DFT results

A (001)-oriented surface of orthorhombic Ag2O4S (Fddd) (d_slab = 15.3 Å) was studied in LDA, where its ionization potential equals 6.3 eV.
Within PBE, the (11-20) surface of Ge2SiC (P3m1) (3.6 Å film) is found to have an ionization potential of 4.4 eV.
A (11-20)-oriented surface of CaClF (P6_3/mmc) (d_slab = 7.9 Å) was studied in PBE+D3(BJ), where its ionization potential equals 6.8 eV.
Experimentally, the (10-10) surface of OZn (P63mc) has an ionisation energy of 7.82 eV ((10-10) face). A (10-10)-oriented surface of OZn (d_slab = 11.2 Å) was studied in HSE06@PBE, where its ionization potential equals 7.3 eV.
Within WC, a two-dimensional crystal of ILuPTl (remark: doubtful) is found to have an ionization potential of 5.2 eV.
A (11-20)-oriented surface of CeO3Sr (P3m1) (d_slab = 9.6 Å) was studied in PBE, where its ionization potential equals 4.2 eV.
A (11-20)-oriented surface of GaInS3 (R3c) (d_slab = 12.7 Å) was studied in WC (remark: doubtful: the cells may differ in a second way, such as a distortion that only some of them made, so their differences needn't come from the stated change), where its ionization potential equals 6.6 eV.
The (110) surface of InN (F-43m) (7.1 Å film) was studied in HSE06, where its ionization potential equals 5.9 eV.